Calculated properties

[HSE] Hg3PoF6 [R-3]: calculated smallest direct gap = 2.90 eV
[HSE] Ga2Sb2Te5 [R3m]: calculated smallest direct gap = 0.74 eV
[r2SCAN+rVV10] InScOBr2 [Pmmn]: calculated smallest direct gap = 1.18 eV
[r²SCAN] GaCsO2 [Ima2]: calculated smallest direct gap = 3.88 eV
[r2SCAN+rVV10] infinite-layer SrFeO2 [P4/mmm]: calculated smallest direct gap = 1.00 eV
[HSE] BeCdF4 [I41/a]: calculated smallest direct gap = 7.17 eV
[HSE06+D3] wurtzite GaSb: calculated smallest direct gap = 0.81 eV, calculated band gap with SOC = 0.55 eV, ρ = 5.75 g/cm³, energy relative to competing phases = 13 meV/atom; vs expt.: GaSb (P63mc): band gap = 0.84 eV (nanostructure, monochromated valence EELS onset); GaSb (zincblende, F-43m): density = 5.62 g/cm³
[r2SCAN+rVV10] MgP4 [P21/c]: calculated smallest direct gap = 0.84 eV
[HSE] KBi3O6 [R3]: calculated smallest direct gap = 2.12 eV
[HSE] Mg2Li5N3 [R-3m]: calculated smallest direct gap = 2.30 eV
[r²SCAN] K2SO4 [Pnma]: calculated smallest direct gap = 6.29 eV
[HSE] LaKO2 [R-3m]: calculated smallest direct gap = 5.23 eV
[HSE] AlAuGeSe4 [C2]: calculated smallest direct gap = 2.09 eV, calculated band gap with SOC = 2.05 eV
[HSE] InNi2Zr2Sb [P-4m2]: calculated smallest direct gap = 0.20 eV
[HSE06+D3] Pb2TeSe [R-3m]: calculated smallest direct gap = 0.80 eV, ρ = 8.54 g/cm³, energy relative to competing phases = 7 meV/atom; vs expt.: PbSe0.5Te0.5 (alloy, Fm-3m): band gap = 0.3 eV (300 K, optical gap)
[HSE] InCsTe2 [I4/mcm]: calculated smallest direct gap = 2.42 eV
[HSE] Pr4Sc3Rh5O18 [P21/c] (remark: 4f levels left out): calculated smallest direct gap = 2.53 eV
[r2SCAN+rVV10] GaLiGeS4 [I-4]: calculated smallest direct gap = 3.36 eV
[HSE] antifluorite Na2Te: calculated smallest direct gap = 2.88 eV
[HSE] USr2BaN4 [Fmm2]: calculated smallest direct gap = 2.37 eV
[HSE] ScTlS2 [P63/mmc]: calculated smallest direct gap = 2.83 eV
[HSE06+D3] tetragonal BiOI [P4/nmm]: calculated smallest direct gap = 2.59 eV, ρ = 8.40 g/cm³, energy relative to competing phases = -55 meV/atom; vs expt.: smallest direct gap = 1.94 eV (298 K, optical absorption), density = 7.92 g/cm³ (tetragonal, 298 K)
[HSE] tetradymite-type Sb2Te2Se [R-3m]: calculated smallest direct gap = 0.35 eV; vs expt.: band gap = 0.34 eV (296 K, optical transmission)
[HSE] WBeN2 [R3m]: calculated smallest direct gap = 2.04 eV